RbNaO [No. 63]; DD-r²SCANH with spin-orbit coupling; computed band gap E_g 3.9 eV
LiSc5S8 [No. 2]; r²SCAN; ρ_calc 2.82 g/cm3; atomisation energy per atom 5.38 eV atom⁻¹
Ca2RhO4 [No. 55]; r²SCAN; atomic volume 12 Å3/atom
MgBe2N2 [No. 139]; r²SCAN+rVV10; ρ_calc 2.20 g/cm3; energy above the lowest-energy combination of other phases 442 meV per atom; atomisation energy per atom 4.65 eV atom⁻¹
CsGdZnTe3 [No. 63]; HSE06; largest local moment 7.04 μ_B; net magnetization 0.36 T
FeO [No. 109]; r²SCAN+U; atomic volume 10 Å3/atom [experiment: FeO (R-3m): volume = 10.05 Å³/atom (10 K, diffraction)]
GdCr2GeSi [No. 107]; r²SCAN; ρ_calc 6.78 g/cm3; energy above the lowest-energy combination of other phases -36 meV per atom; atomisation energy per atom 4.43 eV atom⁻¹; DOS at E_F 0.44 per eV per atom
CsCdAs [P63/mmc]; HSEsol; computed E_g^dir 0.50 eV; ρ_calc 5.23 g/cm3; energy above the lowest-energy combination of other phases 43 meV per atom
CdNi2F7 [No. 15]; r²SCAN+U; ΔH_f -2.2 eV atom⁻¹
T′-Nd2CuO4; PBE; ρ_calc 7.06 g/cm3; energy above the lowest-energy combination of other phases 0 meV per atom; DOS at E_F 0.11 per eV per atom [experiment: density = 7.3 g/cm³ (tetragonal)]
IrBi4TeI [No. 12]; HSE06; computed band gap E_g 0.2 eV
Ho2CoPa4O14 [No. 5]; r²SCAN+U; atomic volume 13 Å3/atom
Sc2Ni2In [No. 127]; r²SCAN; atomic volume 17 Å3/atom
Cu7Mn2O8 [No. 12]; r²SCAN; atomic volume 12 Å3/atom
Nb4O9I2 [No. 12]; r²SCAN+rVV10; bulk elastic modulus 59 GPa
LaCo2As2 [No. 139], spin-paired calculation; r²SCAN; ρ_calc 7.74 g/cm3; atomisation energy per atom 4.53 eV atom⁻¹; DOS at E_F 0.93 per eV per atom